First-principles data

MgGeN2 (P21/c), -2% biaxial strain in the (010) plane | RPBE | m_e*: 0.24 m₀
AlB3N4 (Pmm2) | rev-vdW-DF2 (remark: doubtful) | m_e*: 0.74 m₀
YNbO4 (Cmmm), pressure: 5 GPa | LDA | m_e*: 0.84 m₀
Ga4SeS3 (P3m1), +1.5% biaxial strain in the (0001) plane | PBE+D3 | m_e*: 0.16 m₀
orthorhombic KCNS | r²SCAN (remark: doubtful) | m_e*: 0.86 m₀
ordered Al0.5Ga0.5Sb (P-4m2) | TASK | m_e*: 0.14 m₀
Ba2HfPbO6 (P4/mmm) | WC (remark: doubtful) | m_e*: 0.25 m₀
Ba2TiSnO6 (Amm2), uniaxial strain ∥ [100]: +0.8% | GLLB-SC | m_e*: 0.43 m₀
ScTaO4 (Cmmm) | PBEsol (remark: doubtful) | m_e*: 0.82 m₀
K2PbSnBr6 (P4/mmm) | PBE+D3 | m_e*: 0.15 m₀
LiLaSb2O7 (I-4m2), under biaxial strain of -3% in the (001) plane | LDA | m_e*: 0.26 m₀
vacancy-ordered double perovskite K2PtBr6 (Fm-3m) | PBE | m_e*: 0.51 m₀
Ge2ZrHfO6 (P4/mmm) | PBEsol (remark: doubtful) | m_e*: 0.28 m₀
GeSi2O6 (C2), uniaxial [001] strain of +2.4%, laterally clamped | PBE | m_e*: 0.55 m₀
TiSnS4 (P3m1) | PBE+D3(BJ) | m_e*: 0.78 m₀
ZnS (P6_3mc), under biaxial strain of -0.8% in the (11-20) plane | GLLB-SC | m_e*: 0.21 m₀ [measured: unstrained ZnS (phase not stated): electron mass = 0.28 m_e (at Γ)]
Ge3N4 (P31c), under biaxial strain of -1% in the (0001) plane | r²SCAN | m_e*: 0.26 m₀
NaCuO (I4/mmm) | PBEsol+U | m_e*: 0.62 m₀
Zn3InScO6 (R3m), at the lattice parameters of Zn3InGaO6 | SCAN | m_e*: 0.31 m₀
zinc-blende ZnSe (F-43m), +2.4% uniaxial strain along [110] | PBEsol | m_e*: 0.09 m₀ [measured: unstrained ZnSe (F-43m): electron mass = 0.17 m_e]
Ga3PAs2 (Imm2) | PBE | m_e*: 0.04 m₀
Rb5PBr2 (P4/mmm) | PBE+D3(BJ) | m_e*: 0.24 m₀
Zn2GeSiN4 (Pc), under biaxial strain of +2.25% in the (001) plane | PBEsol | m_e*: 0.24 m₀
CaTiO3 (Pm-3m), at the lattice parameters of CaZrO3 | MS2 | m_e*: 0.69 m₀